Computed values

| Crystal | Symmetry | Method | r2SCAN mean plasma frequency ωp [eV] | lab value |
|---|---|---|---|---|
| PdTe2 | P-3m1 | r2SCAN, from the Fermi surface | 5.60 | plasma energy = 4.5 eV (in the basal plane, 10 K, infrared reflectivity) |
| trigonal hafnium telluride (HfTe2) | P-3m1, No. 164 | r2SCAN, from the Fermi surface | 2.12 | - |
| KCu4As2 | R-3m | r2SCAN, from the Fermi surface | 3.95 | - |